NbAs (I4<sub>1</sub>md), -1% equibiaxial strain in (110)
functional: PBEsol
volume: 17 Å³ per atom
expt.: unstrained NbAs (I41md): volume = 17.39 Å³/atom (diffraction)

InGa<sub>4</sub>As<sub>2</sub>Sb<sub>3</sub> (Imm2), +1% equibiaxial strain in (001)
functional: HSE06
volume: 28 Å³ per atom